DFT results

According to SevenNet-l3i5 (machine-learned potential), RbCuAlF6 in P312 has a V/N of 16.2 Å³/atom. In the lab, InSb (F-43m) shows a volume of 33.98 Å³/atom (diffraction). According to SCAN, wurtzite indium antimonide in P63mc has a V/N of 34.3 Å³/atom. At the HSE06 hybrid DFT level, Cu2HgGeSe3Te in Cm (+3.6% uniaxial strain along [010], other dimensions held) (remark: doubtful) shows a computed E_g of 0.29 eV. According to PBEsol+SOC, AlCo3 in Pm-3m (-1.5% biaxial strain in the (001) plane) has a net magnetic moment μ of 0.94 μB per atom. According to HSE06 hybrid DFT, CuAgGa4As2Te4 in C222 has a V/N of 26.9 Å³/atom. According to r2SCAN-L, WC-type zirconium monotelluride (uniaxial ε_[11-20] = +2.4%, ε_⊥ = 0) has a computed E_g of 0.00 eV. At the HSE06 hybrid DFT level, HfTa2SiC4 in P3m1 shows an elastic stiffness constant C33 of 272.0 GPa, an elastic stiffness constant C44 of 57.14 GPa, a Poisson's ratio ν_H in the Hill approximation of 0.344, a speed of sound (longitudinal, polycrystalline) of 5.490 km/s, a transverse wave speed c_T in a polycrystalline solid of 2.678 km/s and an elastic Debye temperature θ_D of 376.4 K. At the GW (G0W0@r2SCAN) level, PbLaAgS2Se in Cmcm shows a computed direct band gap of 2.238 eV. According to HSE06+D3(BJ), C5H10CdN4O4S2 in P212121 (at a pressure of 6 GPa) has an electron band mass of 2.91 m0. At the HSE06 hybrid DFT level, Sc2Rh4Cu2B in I4/mmm (remark: doubtful: it includes the strain energy of another functional's geometry) shows an E_form of -0.86 eV atom⁻¹. According to rVV10, C8H12S4 in P-1 (at a pressure of 1 GPa) has a directional harmonic mean hole mass ⟨1/m_h*⟩⁻¹ of 2.093 m0. According to MACE-MPA-0 (machine-learned potential), ZrAg5 in P4/mmm has a Hill shear modulus of 24.53 GPa, a polycrystalline Young's modulus (Hill) of 67.19 GPa, an elastic stiffness constant C11 of 110.1 GPa, an elastic stiffness constant C12 of 62.25 GPa, an elastic stiffness constant C13 of 81.19 GPa and an elastic stiffness constant C33 of 104.4 GPa. At the PBEsol+D3(BJ) level, CaS2C2O6H6 in R-3 shows an electron band mass of 0.80 m0. At the r2SCAN meta-GGA level, InGa3N4 in R3m shows a bulk modulus B of 175 GPa. At the HSE06 hybrid DFT level, Cu2TiSe2Te in Imm2 ((001) biaxial strain, ε = -3%) shows a V/N of 23.2 Å³/atom. According to HSE06 hybrid DFT, ZrTiIr6 in Fm-3m (+1.6% uniaxial strain along [001]) has a computed E_g of 0.00 eV. According to r2SCAN+D3(BJ), Mo2S2SeTe in P3m1 (-1% biaxial strain in the (0001) plane) has a computed E_g of 0.70 eV. At the PET-OMat-S (machine-learned potential) level, Mg3YLu2Pd2Au in Amm2 (remark: without LO-TO splitting) shows a top zone-centre optical mode of 270 1/cm. According to PET-OMat-S (machine-learned potential), Pb5S2SeTe2 in I4mm (at a pressure of 2 GPa) has a V/N of 30.1 Å³/atom. According to DFT-LDA, ReSTe in P63mc has a computed E_g of 0.00 eV. According to r2SCAN+rVV10, Sc2Zn2O5 in P-3m1 has an electron band mass of 0.47 m0. According to DFT-LDA, CuIrSnSe4 in Imma (remark: doubtful: it includes the strain energy of another functional's geometry) has an E_form of -0.34 eV atom⁻¹. At the EAM (force field) level, Fe in Fm-3m (+1% uniaxial strain along [111]) shows a strain energy of 0.084 meV per atom and a uniaxial stress σ (positive in tension) of 0.193 GPa. At the HLE17 level, a 2D slab of NbSe2Cl2 shows an E_vac − E_CBM of 5.46 eV. According to r2SCAN+rVV10, Y2InGa2N5 in I4mm (remark: doubtful) has a directional harmonic mean hole mass ⟨1/m_h*⟩⁻¹ of 0.883 m0. At the AM05 level, HfZr2Ag in P4/mmm shows an electronic density of states near the Fermi level (within about 0.2 eV) of 0.836 states/eV per atom and a Fermi-surface average of v_F of 2.765 10⁵ m/s. According to revTPSS, Mg2PbZn2Te5 in I-4m2 (at the lattice parameters of Mg2CdZn2Te5) has a computed E_g of 1.18 eV. According to r2SCAN meta-GGA, Ba3Cu6SiGe2 in C2/c has a mass density of 6.142 g/cm3, a mean distance to the closest neighbouring atom of 2.619 Å, a cell length a of 11.54 Å, a lattice parameter b of 12.72 Å, a lattice constant c of 7.284 Å and a ∠(a, c) of the conventional cell of 102.2 °. According to DFT-LDA, Ta5Mn4Co in P4/mmm (at 16 GPa) has an electronic density of states near the Fermi level (within about 0.2 eV) of 0.557 states/eV per atom, a degree of spin polarisation around E_F of 11.97 % and a largest single-site spin moment (m_max) of 0.692 μB. At the PET-MAD-S 1.6 (machine-learned potential) level, Mo2TaNbAs6 in Cm shows a V/N of 18.5 Å³/atom. According to PBEsol+SOC, TiNi7 in P-6m2 (at the lattice parameters of VNi7) has a largest single-site spin moment (m_max) of 0.259 μB and a largest absolute orbital contribution to an atom's magnetic moment of 0.025 μB. At the DFT (PBEsol) level, Li2SnGeSe4 in Cm shows an E_form of -0.68 eV atom⁻¹.